{"formula": "SnSi2Ge3", "sg": "P3m1", "xc": "DFT-PBE", "lattice constant a [Å]": 4.101, "lattice constant c [Å]": 10.07}
{"formula": "Al₄PAs₂Sb", "sg": "Pm, monoclinic", "xc": "DFT-PBE", "lattice constant a [Å]": 7.100, "lattice constant b [Å]": 4.101, "lattice constant c [Å]": 7.109}
{"formula": "LuTaO₄", "sg": "P2/c, monoclinic", "xc": "DFT-PBE", "lattice constant a [Å]": 5.006, "lattice constant b [Å]": 5.755, "lattice constant c [Å]": 5.248, "density [g/cm³]": 9.239, "mean distance to the nearest neighbour [Å]": 1.983, "β of the conventional cell [°]": 93.29, "expt.": "a = 5.237, b = 5.424, c = 5.058 Å (M'-type fergusonite, P2/a, ceramic, P2/a setting, powder XRD, on the paper's own axes); LuTaO4 (phase not stated): density 9.75 g/cm³"}
{"formula": "Se", "sg": "P3₁21, trigonal", "case": "Bi at a substitutional site, 1 in 27", "xc": "PBE+D3(BJ)", "lattice constant a [Å]": 4.137, "lattice constant c [Å]": 5.180, "mean distance from the doped site to its 2 nearest neighbours [Å]": 2.756, "change in volume per atom [%]": 1.219}
{"formula": "ordered PtGe₀.₅Si₀.₅", "sg": "Pmn2₁, orthorhombic", "xc": "DFT (LDA)", "lattice constant a [Å]": 3.606, "lattice constant b [Å]": 5.669, "lattice constant c [Å]": 5.965, "density [g/cm³]": 13.37, "mean distance to the nearest neighbour [Å]": 2.441, "shortest distance between two atoms [Å]": 2.405}
{"formula": "TaSnS3Se", "sg": "Pm", "case": "Ga substituting for Sn, 1 in 4", "xc": "r²SCAN+D3(BJ)", "lattice constant a [Å]": 5.929, "lattice constant b [Å]": 3.539, "lattice constant c [Å]": 6.470, "mean distance from the doped site to its 6 nearest neighbours [Å]": 2.557, "change in volume per atom [%]": -1.788}
{"formula": "ZnGeN₂", "sg": "R3̄m, rhombohedral", "xc": "DFT-PBE", "lattice constant a [Å]": 2.991, "lattice constant c [Å]": 15.28}
{"formula": "Ba₄HgCdSn₂", "sg": "R3̄m, rhombohedral", "xc": "DFT-PBE", "lattice constant a [Å]": 6.000, "lattice constant c [Å]": 29.41, "density [g/cm³]": 5.975, "mean distance to the nearest neighbour [Å]": 3.665, "shortest distance between two atoms [Å]": 3.658}